Calculated properties

HSE06 gives Al2Ca3As4 (space group C2/c) (temperature: 300) a lattice thermal conductivity (LTC) along the highest-LTC direction, HSE06-BTE, 300 K of 2.20 W m⁻¹ K⁻¹, a directionally averaged lattice thermal conductivity κL of the isotopically pure crystal at 300 K from the HSE06 phonon BTE of 1.96 W m⁻¹ K⁻¹, a proportion of heat-carrying phonon scattering due to 4-phonon interactions at 300 K (Peierls-Boltzmann equation, HSE06 hybrid functional) of 20.2 %, a MFP below which phonons contribute 50% of κ_lat at 300 K (HSE06, BTE) of 18.2 nm, a BTE-calculated a-axis lattice thermal conductivity κL at T = 300 K at the HSE06 level of 1.93 W m⁻¹ K⁻¹ and a HSE06-BTE κl ∥ b at 300 K of 2.20 W m⁻¹ K⁻¹.

Boltzmann equation in r2SCAN gives Mg3Ba2H10 (space group C2/m) a relative coherence contribution to the lattice thermal conductivity at 300 K (r2SCAN) of 7.87 %, an anisotropy factor κ_lat(max)/κ_lat(min) at T = 300 K from the BTE with the r2SCAN meta-GGA of 1.87, a lattice thermal conductivity along the least conductive direction at 300 K (BTE, r2SCAN) of 2.87 W m⁻¹ K⁻¹, an average frequency-normalised phonon broadening at 300 K at the r2SCAN level of 2.4 % and an orientation-averaged phonon thermal conductivity at 300 K from r²SCAN Boltzmann transport calculations of 4.13 W m⁻¹ K⁻¹.

perturbation theory (r2SCAN) predicts that Nb2Te9 (space group P-1) has a clamped-ion permittivity ε∞ used for AMSET transport calculations of 13.4.

r²SCAN predicts that Ru2Ir (space group Cmcm) has a formation energy per atom of -0.06 eV/atom.

r2SCAN+rVV10 gives CaGe3Se4 (space group R3m) an average volume per atom of 24.2 Å3/atom.

When BaNiN (Pnma) is measured, the volume is 19.89 Å³/atom (diffraction). r²SCAN predicts that BaNiN (space group Pnma) has an average volume per atom of 19.9 Å3/atom.

a photodiode's simulation (drift-diffusion, with HSE06's gap and AMSET on r2SCAN's bands) predicts that GaInO3 II (remark: for evenly absorbed light, since the calculation absorbs none) has a photodetector bandwidth of 0.91 GHz and a saturation current density J_sat of 204.5 A/cm².

r²SCAN predicts that CdGaPS (space group Pca21) has a formation energy per atom of -0.64 eV/atom.

Boltzmann equation in PET-MAD, on a structure that the potential relaxed and DFT didn't gives SnZnSrSe4 (space group Ama2) (temperature: 300) an average lattice thermal conductivity at 300 K from the Boltzmann transport equation with a machine-learned potential of 1.50 W m⁻¹ K⁻¹, a phonon thermal conductivity in the direction of highest conductivity at 300 K from Boltzmann transport calculations with an ML potential of 1.86 W m⁻¹ K⁻¹, a LTC in the most thermally resistive direction at 300 K from the phonon Boltzmann equation with MLIP force constants of 1.23 W m⁻¹ K⁻¹, a max/min LTC anisotropy at 300 K (MLIP-BTE) of 1.51, a directionally averaged lattice thermal conductivity κL of the isotopically pure crystal at 300 K from the phonon BTE with an ML potential of 1.52 W m⁻¹ K⁻¹ and a MLIP-BTE average phonon linewidth normalized by frequency at 300 K of 2.09 %.

HSE06 gives In2Sc4O9 (space group P-3c1) a lattice thermal conductivity (LTC) along the highest-LTC direction, HSE06-BTE, 300 K of 9.71 W m⁻¹ K⁻¹.

r2SCAN+rVV10 predicts that ordered ZnSe0.2S0.8 (space group I-4m2) has a bulk modulus K of 78 GPa.

HSE06 predicts that Ga4SrO7 (space group C2/c) has a double refraction at 193 nm calculated from HSE06 hybrid-functional bands of 0.018 and a real part of the complex refractive index at 193 nm from HSE06 bands of 1.91.